Simulation summary

When the (11-20) surface of RuNiGe4 [R-3m] (8.1 Å film) is calculated with PBE (remark: doubtful: it includes the strain energy of another functional's geometry), the E$_{surf}$ is 0.87 J/m^2.

When InGa5P3SbAs2 [Pm] is calculated with PBEsol, the mean atomic volume is 23.1 A^3/atom.

When Fe on the Co site in Co$_2$Pd [P-3m1, no. 164] (1-in-18 replacement) is calculated with PET-OMat-S (machine-learned potential), the substitutional energy is -0.10 eV.

When the (001) surface of moganite (SiO$_2$) (slab thickness = 13.7 Å) is calculated with r2SCAN, the EA is 4.38 eV. Experimentally, SiO2 (phase not stated) has an electron affinity of 0.9 eV.

We ran MACE-MPA-0 (machine-learned potential) on SrZn$_2$Sb$_2$ [P-3m1, no. 164] and found that its mean atomic volume is 27.9 A^3/atom. As measured, it has a volume of 27.06 Å³/atom (diffraction).

We ran PBEsol on the In$_2$NSb (11-20) surface [R3m, no. 160] (slab thickness = 7.8 Å) and found that its ⟨d$_{NN}$⟩ is 2.306 Å, its z$_{max}$ − z$_{min}$ of the slab's atomic positions is 7.500 Å and its closest atom–atom distance is 2.096 Å.

We ran r2SCAN on Fe$_2$Co [Fmmm, no. 69] and found that its density of states within about 0.2 eV of the Fermi energy is 0.420 states/eV per atom, its mean Fermi velocity ⟨v$_F$⟩ is 5.592 10⁵ m/s, its spin polarization around the Fermi energy is -36.66 % and its largest atomic spin magnetic moment is 2.765 μ_B.

We ran LDA on a neutral Sc-site vacancy (site 2 of 2) in ordered ScGa$_{0.5}$Al$_{0.5}$O$_3$ [R3, no. 146] (supercell size: 40 atoms, reference: pure elements) (remark: doubtful: it includes the strain energy of another functional's geometry) and found that its ΔE$_f$ is 13.47 eV.